In the lab, undoped AgAlO2 (Pna21) shows a band gap of 2.8 eV (powder).
Q: What does PBEsol give for an Au substitutional on Al in 2H delafossite AgAlO$_{2}$ (1 in 8)?
A: The calculated max. energy gap near E$_{F}$ is 0.416 eV and the calculated energy gap between occupied and unoccupied states is 0.000 eV.

Q: What does rev-vdW-DF2 give for a neutral Sn antisite on the Pb site (site 2 of 2) in Pb$_{2}$CdSnS$_{4}$ [Pmm2, No. 25] (32-atom cell)?
A: The calculated energy gap between occupied and unoccupied states is 0.000 eV.